Computed values

formula, symmetry, case, theory, theoretical band gap [eV], experiment
CsAuTe, Cmcm, -, r2SCAN0, 3.39, -
tetragonal K3InBr4, I4/mmm, +3.6% biaxial strain in the (001) plane, optB86b-vdW, 2.65, -
monoclinic NaAsS2, C2/c, -, HSE, 1.81, NaAsS2 (P21/c): band gap = 2.23 eV
rhombohedral ordered Mg0.5Zn0.5Se, R-3m, "-3.6% biaxial strain in the (10-10) plane, other dimensions held", GGA-PBEsol, 0.21, -
CuF3, P6322, -2% biaxial strain in the (10-10) plane, GGA-PBEsol, 0.00, -
MgCa3O4, Cmmm, -, LDA (VWN), 3.73, -
tetragonal AgAl5, P4/mmm, -, optB88-vdW, 0.00, -
cubic IrLiIn2, Fm-3m, -, GGA-PBEsol, 0.00, -
tetragonal Ga4GeSb2Te, I-42m, -, LC-ωPBE, 4.80, -
cubic Sr2TiAlO6, Fm-3m, -, HSE12+SOC, 0.00, -
cubic Fr2TlScCl6, Fm-3m, -, PBEsol+SOC, 3.23, -
CuAuGa2S4, I-4, on the lattice of CuAuAl2S4, M06-2X, 4.77, -